Calculated properties

Compound, Symmetry, System, Functional, Remark, Result, measured
In2ScGa2AlN6, Cm, -, SevenNet-l3i5 (machine-learned potential), -, GH 61.12 GPa; Hill-averaged Young's modulus 161.2 GPa; max. Γ phonon freq. (computed cell) 663.7 1/cm; ΔH_mix relative to In2Ga3AlN6 (Cm) and In2Sc3AlN6 (Cm) 17.07 meV per atom, -
rock salt InP, Fm-3m, -, LDA, doubtful, DOS within ~0.4 eV of EF 0.496 states/eV per atom, -
HfTiS2Se2, Pm, "isolated sheet, 3 layers thick", PBE+D3(BJ), -, calculated electronic band gap 0.00 eV, -
GaAl4As4Sb, Cm, "neutral vacancy on the As sublattice (V_As) (site 4 of 4), simulation box of 30 atoms", TPSS, -, calculated gap between the highest occupied and lowest unoccupied levels 0.000 eV, -
MgS2 (11-20), R-3m, thickness t = 7.9 Å, r2SCAN, -, ionization potential 5.44 eV, -
MnP-type IrSi (001), -, thickness t = 9.4 Å, PBEsol, -, average nearest-neighbor distance 2.385 Å; film thickness t from the outermost nuclear positions 8.239 Å; shortest interatomic distance 2.374 Å, -
InN, F-43m, "neutral In self-interstitial (In_i), 32-site supercell, μ_N at the N-rich limit", PBE+D3(BJ), doubtful: it includes the strain energy of another functional's geometry, E_form 6.59 eV, -
TaWTe4, P-6m2, "substitutional Cr impurity at the W site (Cr_W), sublattice concentration 1/4", SevenNet-0 (machine-learned potential), doubtful: it includes the strain energy of another functional's geometry, energy of substitution 0.27 eV, -
Hf3ZrN4, C2/m, -, r2SCAN, -, lattice constant a 10.63 Å; b 3.201 Å; c-axis lattice parameter 5.556 Å; density ρ 12.18 g/cm^3; average nearest-neighbor distance 2.247 Å; angle β between the conventional lattice vectors a and c 100.1 deg, -
MnSe, P-3m1, "neutral O interstitial (O_i), simulation box of 36 atoms", PBEsol, -, largest displacement magnitude among host-lattice atoms 0.750 Å, -
SnBeS2, Cm, "isolated sheet, 1-layer", r2SCAN+D3(BJ), doubtful, electron affinity χ 4.24 eV, -
Mo2Se3Te, P3m1, -, LDA, -, calculated widest band gap in the vicinity of the Fermi level 0.527 eV; calculated gap between the highest occupied and lowest unoccupied levels 0.527 eV, "Mo2Se3Te (alloy, P63/mmc): optical gap = 1.42 eV (1 layer, photoluminescence peak)"
AlBN2 (010), Cm, thickness t = 4.1 Å, HSE06@PBE, -, electron affinity χ 3.18 eV, -
W3MoSi8, Pmmm, "neutral W vacancy (site 1 of 2), 24-atom cell", PBE, -, average outward displacement of the defect's nearest neighbors -0.060 Å; largest displacement magnitude among host-lattice atoms 0.077 Å, -
Al2O3, R3m, "neutral vacancy on the O sublattice (V_O) (site 1 of 3), 35-site supercell, μ_O at the O-rich limit", r2SCAN+D3(BJ), doubtful: it includes the strain energy of another functional's geometry, E_form 6.39 eV, -
InScAl2O6 (010), P21/c, thickness t = 5.1 Å, PBEsol, -, average nearest-neighbor distance 1.788 Å; film thickness t from the outermost nuclear positions 4.807 Å; shortest interatomic distance 1.704 Å, -
TaWO4, Cmmm, "neutral W-on-Ta antisite defect (W_Ta), simulation box of 24 atoms", r2SCAN, -, DOS within ~0.4 eV of EF 0.302 states/eV per atom, -
K5NaSb2, P3m1, -, PBEsol, -, formation energy per atom -0.39 eV atom⁻¹, -
wurtzite AlSb (10-10), -, thickness t = 7.5 Å, PBE0@PBE, -, ionization potential 5.58 eV, AlSb (phase not stated): ionisation energy = 5.22 eV (photothreshold)
fcc Ir (001), Fm-3m, thickness t = 5.8 Å, PBE, -, work function Φ 5.36 eV, "work function = 5.67 eV (fcc, single crystal, (001) face)"
HfZrSe2Te2, -, isolated sheet, PBEsol, -, work function Φ 4.87 eV, -
Li2MnCoP2, P-4m2, "substitutional Zn impurity at the Co site (Zn_Co), sublattice concentration 1/8", optB88-vdW, -, energy of substitution 1.32 eV, -
Zr2N, P42/mnm, "C substituting for N, 1 in 8", r2SCAN, -, lattice constant a 5.425 Å; c-axis lattice parameter 3.318 Å; average of the 6 shortest interatomic distances from the doping site 2.297 Å; ΔV_atom/V_atom 0.761 %, -
Ti3CoPd2Ge3, Amm2, -, revTPSS, -, calculated electronic band gap 0.00 eV, -